Calculated properties

orthorhombic HfZr₃O₈ (Pmm2), neutral O-site vacancy (V_O) (site 6 of 6), 24-atom cell, from the pure elements | GGA-PBE (remark: doubtful: it includes the strain energy of another functional's geometry) | E_f 5.79 eV
monoclinic Y₅Ru₂ (C2/c) | GGA-PBE | density of electronic states g(E) within roughly 0.4 eV on either side of the Fermi level 0.799 states/eV per atom
rhombohedral GeSb₂Se₄ (R3m), 2D form, 2 layers | r2SCAN meta-GGA (remark: doubtful) | work function φ 5.79 eV
B2 CoFe (Pm-3m) | GGA-PBE | magnetization M 2.27 Bohr magnetons per atom; vs measured: saturation moment per atom 2.4 μB (nearly complete atomic order)
HfSnS3Se (Cm), sheet, 2 layers | rev-vdW-DF2 | cleaving energy 0.37 J m⁻²
monoclinic Pb₄SnTeS₄ (Cm) | GGA-PBEsol (remark: doubtful: the gap is so narrow that the bands may be inverted) | m_e* 0.17 m_0
rhombohedral PbSnSe₂ (R-3m), neutral Se on the Sn site (Se_Sn), 28-atom cell, from the pure elements | GGA-PBEsol | E_f 2.06 eV
CuAl2-type CrSb₂, (101) surface, 10.6 Å film | r2SCAN meta-GGA (remark: doubtful: it includes the strain energy of another functional's geometry) | specific surface energy 0.45 J m⁻²
PtSn4 (Ccce), (001) surface, 12.8 Å film | GGA-PBE | density of electronic states g(E) within roughly 0.2 eV on either side of the Fermi level 0.466 states/eV per atom
TaSnTe4 (P2/m), sheet, 2 layers | GGA-PBEsol (remark: doubtful: the k-mesh, or the interpolation on it, may be too coarse) | density of electronic states g(E) within roughly 0.2 eV on either side of the Fermi level 0.311 states/eV per atom
hexagonal AuAg₃ (P6₃/mmc), (0001) surface, 4.7 Å film | DFT-LDA (remark: doubtful: it includes the strain energy of another functional's geometry) | specific surface energy 1.16 J m⁻²
tetragonal Hf₃C₂N (I4/mmm), (001) surface, 20.6 Å film | GGA-PBEsol | density of electronic states g(E) within roughly 0.2 eV on either side of the Fermi level 0.178 states/eV per atom
trigonal Al₂NP (P3m1), neutral P on the Al site (P_Al) (3-fold site), 36-atom cell | mBJ (remark: doubtful) | total magnetization of the cell 0.444 Bohr magnetons | maximum site-projected spin moment 0.250 Bohr magnetons
monoclinic TaNbMo₂As₈ (Cm) | GGA-PBEsol | density of electronic states g(E) within roughly 0.4 eV on either side of the Fermi level 0.318 states/eV per atom
IrO2 (P42/mnm) | GGA-PBE | lattice parameter a 4.541 Å | c lattice constant 3.189 Å; vs measured: a = 4.499, c = 3.153 Å (rutile, 300 K, synchrotron powder XRD)
rhombohedral MgHg₄S₅ (R3m), (11-20) surface, 4.2 Å film | GGA-PBE | specific surface energy 0.17 J m⁻²
bcc Ta, (001) surface, 8.2 Å film | rVV10 | work function φ 4.16 eV; vs measured: work function 4.15 eV (single crystal, (001) face)
Si4C3Ge (P-4m2), N substituting for C (site 2 of 2), 1 in 12 | PET-OMAD-S (machine-learned potential) | substitution energy -0.31 eV
orthorhombic TiTaSi₄ (Amm2), (010) surface, 5.3 Å film | GGA-PBEsol | ⟨d_NN⟩ 2.490 Å | slab thickness d between the centres of the outermost atoms 3.834 Å | smallest interatomic separation 2.390 Å
monoclinic TaW₆ (C2/m) | SevenNet-0 (machine-learned potential) | minimum optical phonon frequency ω_min at the Γ point (imaginary modes negative) 77.53 cm^-1
monoclinic GeSSe (P2₁/m), 2D form, 1 layer | PBE+D3(BJ) (remark: doubtful: the gap is so narrow that the bands may be crossed or inverted) | computed direct band gap 0.230 eV
monoclinic YLuCl₆ (C2) | r2SCAN+D3(BJ)-ATM | heat of formation -2.65 eV per atom
trigonal ScAl₃O₆ (P-3m1), neutral Sc-site vacancy (V_Sc), 40-atom cell | GGA-PBEsol | total magnetization of the cell 2.999 Bohr magnetons | maximum site-projected spin moment 0.323 Bohr magnetons
tetragonal NbSiAs (P4/nmm), (100) surface, 5.3 Å film | r2SCAN meta-GGA | work function φ 4.59 eV